With MACE-MPA-0 (machine-learned potential), we obtain for triclinic BiSb5WO12 [P1, #1] a compression modulus of 19 GPa.
In the lab, FeS2 (Pnnm) shows a bulk modulus of 146.5 GPa (powder, high-pressure X-ray diffraction). With r²SCAN, we obtain for marcasite iron disulphide (at p = 4 GPa) a compression modulus of 175 GPa.
With PBEsol, we obtain for orthorhombic GaBAsSb [I212121, #24] a compression modulus of 84 GPa.
Calculations on tetragonal LaGd2In [P4/mmm, #123] with MACE-MPA-0 (machine-learned potential) (remark: not the ground state) yield a compression modulus of 46 GPa.
Calculations on rhombohedral RhPt2Al4 [R-3m, #166] with SevenNet-l3i5 (machine-learned potential) yield a compression modulus of 163 GPa.
With HSE06, we obtain for BaIrRhP2 [I-4m2] a compression modulus of 107 GPa.
Calculations on monoclinic VMoSb4 [Cm, #8] with PBEsol yield a compression modulus of 111 GPa.
With PBEsol, we obtain for tetragonal TaFePtPd [I-4m2, #119] a compression modulus of 243 GPa.
With HSE03, we obtain for orthorhombic BeGePAs [I212121, #24] a compression modulus of 84 GPa.
Calculations on cubic Ca2Rh [Fm-3m, #225] with r²SCAN yield a compression modulus of 43 GPa.
Calculations on tetragonal CoIrPt8 [P4/m, #83] with PBEsol yield a compression modulus of 289 GPa.
With PBEsol, we obtain for orthorhombic Y2Co2SiGe [Imma, #74] a compression modulus of 104 GPa.